First-principles data

## PbHgSe2 (P-6m2)
r2SCAN+rVV10 results
calculated band gap: 0.00 eV

## Ag<sub>2</sub>Na (Fd-3m)
r2SCAN+D4 results
calculated band gap: 0.00 eV
experimental value: band gap 0 eV (a metal, no gap)

## 3C-silicon carbide (F-43m), +3.6% uniaxial strain along [110]
PBEsol+D3(BJ) results
calculated band gap: 0.88 eV
experimental value: unstrained SiC (beta, F-43m): band gap 2.4 eV

## ordered Sn<sub>0.75</sub>Ge<sub>0.25</sub>Se<sub>2</sub> (P-3m1)
LDA results
calculated band gap: 0.00 eV

## Ag<sub>3</sub>TaTi<sub>2</sub> (P4/mmm)
rSCAN results
calculated band gap: 0.00 eV

## Ni2AuIn3 (Cccm)
GGA-PBE results
calculated band gap: 0.00 eV

## w-BN (P63mc)
GW (G0W0@PBE) results
calculated band gap: 6.87 eV
experimental value: BN (hexagonal, P63/mmc): band gap 5.97 eV (single crystal)

## AlIn<sub>3</sub>P<sub>2</sub>As<sub>2</sub> (Pmm2)
GGA-PBEsol results
calculated band gap: 0.53 eV

## TiHfSi<sub>2</sub>C<sub>4</sub> (P3m1), +1.5% biaxial strain in the (0001) plane
GW (G0W0@PBE) results
calculated band gap: 1.56 eV

## CoNi3Si4 (R3), +3% biaxial strain in the (0001) plane
GGA-PBE results
calculated band gap: 0.00 eV

## BiNbC2 (P63mc), at 2 GPa
r2SCAN+D3(BJ)-ATM results
calculated band gap: 0.43 eV

## Zr<sub>3</sub>Ge<sub>3</sub>N<sub>8</sub> (C2)
HSE06@PBE results
calculated band gap: 2.89 eV

## corundum-type gallia, +2.4% uniaxial strain along [11-20]
HSE06@PBE results
calculated band gap: 4.23 eV
experimental value: unstrained Ga2O3 (α, corundum, R-3c): band gap 5.1 eV

## HfPdO<sub>3</sub> (R-3)
HSE results
calculated band gap: 0.00 eV

## sodium metasilicate (Cmc2<sub>1</sub>)
GW (G0W0@PBE) results
calculated band gap: 6.88 eV

## Y<sub>2</sub>GaInN<sub>4</sub> (P-42m), -0.75% biaxial strain in the (100) plane
AM05 results
calculated band gap: 0.44 eV

## HgCdBr<sub>2</sub>I<sub>2</sub> (P-4m2), +1% uniaxial strain along [110]
PBE+D3(BJ) results
calculated band gap: 1.26 eV

## Co<sub>7</sub>Nb<sub>4</sub>Ge<sub>6</sub> (Im-3m), on the lattice of Zr4Co7Ge6
GGA-PBE results
calculated band gap: 0.00 eV

## Zr2SSe3 (C2)
HSE06@PBE results
calculated band gap: 2.40 eV

## Nb<sub>4</sub>Zr<sub>2</sub>C<sub>3</sub>N<sub>3</sub> (P3m1), +1.2% biaxial strain in the (10-10) plane
GGA-PBEsol results
calculated band gap: 0.00 eV

## Sc<sub>2</sub>Ga<sub>5</sub>InN<sub>8</sub> (P-42m), +2% uniaxial strain along [001]
r2SCAN+rVV10 results
calculated band gap: 2.37 eV

## Sn<sub>5</sub>ZnO<sub>6</sub>, two-dimensional crystal
PBE0@PBE results
calculated band gap: 4.22 eV

## SnCdSTe (R3m)
HSE results
calculated band gap: 0.89 eV

## 2H-copper(I) aluminate (P6<sub>3</sub>/mmc)
GGA-PBE results
calculated band gap: 1.97 eV